{"compound": "Ba2 Cs1 I2 P1", "space_group": "P-6m2, No. 187", "system": "+1.12% shear strain between [0001] and [11-20]", "method": "LDA", "calculated direct band gap [eV]": 1.167}
{"compound": "Li2 P3", "space_group": "C2/m, No. 12", "system": "at 1.5 GPa", "method": "PBE+D3(BJ)", "calculated direct band gap [eV]": 0.819}
{"compound": "LuTaO4", "space_group": "P-4m2", "system": "at 20 GPa", "method": "PBEsol", "calculated direct band gap [eV]": 2.483}
{"compound": "Ge3 O12 Pb3 W1", "space_group": "R3, No. 146", "system": "-2% biaxial strain in the (0001) plane", "method": "PBEsol", "calculated direct band gap [eV]": 3.623}
{"compound": "SnSi3", "space_group": "P3m1", "system": "+1.6% uniaxial strain along [11-20]", "method": "MS2", "remark": "doubtful: the gap is so narrow that the bands may be crossed or inverted", "calculated direct band gap [eV]": 0.490}
{"compound": "F2 H1 P1", "space_group": "P212121, No. 19", "method": "LDA", "calculated direct band gap [eV]": 2.965}
{"compound": "CaZn2P2", "space_group": "P-3m1", "system": "+1.5% biaxial strain in the (11-20) plane, other dimensions held", "method": "PBEsol", "calculated direct band gap [eV]": 0.934}
{"compound": "Hf1 S4 Ti1", "space_group": "P-3m1, No. 164", "method": "GW (G0W0@PBE)", "calculated direct band gap [eV]": 1.574}
{"compound": "In2AlGaO6", "space_group": "R3", "method": "GW (G0W0@PBE)", "calculated direct band gap [eV]": 3.389}
{"compound": "Ge1 O8 Si2 Zr1", "space_group": "R3m, No. 160", "method": "HSE06@PBE", "calculated direct band gap [eV]": 5.683}
{"compound": "Hf3 S5 Se1", "system": "2D form", "method": "PBEsol", "calculated direct band gap [eV]": 1.030}
{"compound": "C6 Ge1 Si5", "space_group": "P3m1, No. 156", "method": "r2SCAN+SOC", "calculated direct band gap [eV]": 3.529}
{"compound": "BaSrTi2O6 (BST 50/50)", "space_group": "Imm2, No. 44", "method": "r2SCAN", "calculated direct band gap [eV]": 2.436, "measured": "BaSrTi2O6 (alloy, Pm-3m): smallest direct gap 3.96 eV (film, optical transmittance)"}
{"compound": "Mg1 O2 Pb1", "system": "2D form, +1.5% biaxial strain in its plane", "method": "PBEsol", "calculated direct band gap [eV]": 3.315}
{"compound": "Ga1 In1 O6 Sc2", "space_group": "R3, No. 146", "method": "HSEsol", "calculated direct band gap [eV]": 5.523}
{"compound": "O6 Pb2 Zr1", "space_group": "C222, No. 21", "method": "HSE06@PBE", "calculated direct band gap [eV]": 3.012}